TaZrSi2 in R-3m / revPBE / computed energy band gap 0.00 eV
Mo1 S4 W1, sheet / GGA-PBEsol / average nearest-neighbor distance ⟨d_NN⟩ 2.402 Å / vertical distance between the top and bottom atoms 3.465 Å / cell parameter a 3.142 Å / lattice constant b 5.656 Å / average S-site bond length (3 nearest neighbors) 2.427 Å
S1 Se1 Zn2 in P3m1, -4.5% (0001) biaxial strain / PET-OMat-S (machine-learned potential) / strain energy 38.64 meV atom⁻¹ / average in-plane stress (tensile positive) -6.613 GPa
Nb1 Si6 W2 in Fmmm, uniaxial [001] strain of -2% / GGA-PBEsol / DOS within ~0.2 eV of E_F 0.272 states/eV per atom / strain energy 7.996 meV atom⁻¹ / σ_uniaxial (tensile > 0) -9.281 GPa
Na2 S1 in Fm-3m, under an applied pressure of 4 GPa / PET-MAD-S 1.6 (machine-learned potential) / average volume per atom 20.6 Å³ per atom; vs experimental value: Na2 S1 (Fm-3m) at ambient pressure: volume 23.39 Å³/atom (diffraction)
Ge1 O4 Sn1 in Pmn21, uniaxial [100] strain of +3% / GGA-PBEsol / cell parameter a 3.158 Å / lattice constant b 9.132 Å / c 4.531 Å / crystallographic density D_x 6.489 g cm⁻³ / average nearest-neighbor distance ⟨d_NN⟩ 1.941 Å / shortest Ge–X distance (X in the first shell) 1.861 Å
Cu5 Zn1 in P-3m1, -1.2% (11-20) biaxial strain / GGA-PBEsol / average volume per atom 11.6 Å³ per atom
Mo2 N3 W1 in P63/mmc, -0.8% (0001) biaxial strain / GGA-PBEsol / average volume per atom 9.7 Å³ per atom
Au3 Cu1 Sn4 in P2/m, uniaxial [001] strain of +1.5% / GGA-PBEsol / DOS within ~0.2 eV of E_F 0.335 states/eV per atom / strain energy 0.467 meV atom⁻¹ / σ_uniaxial (tensile > 0) 0.514 GPa
NbSe2, sheet, on the lattice of MoSe2 / GGA-PBE / lowest q = 0 optical phonon frequency ν_opt (minus sign if imaginary) 127.2 cm^-1
Bi1 Nb1 Sn1 in Cc / WC (remark: doubtful: it includes the strain energy of another functional's geometry) / ΔE_f -0.11 eV atom⁻¹
As1 Hg2 Mg1 P1 in P3m1 / GGA-PBEsol / crystallographic density D_x 8.244 g cm⁻³ / average nearest-neighbor distance ⟨d_NN⟩ 2.700 Å / cell parameter a 4.217 Å / c 6.950 Å / average Hg-site bond length (7 nearest neighbors) 2.882 Å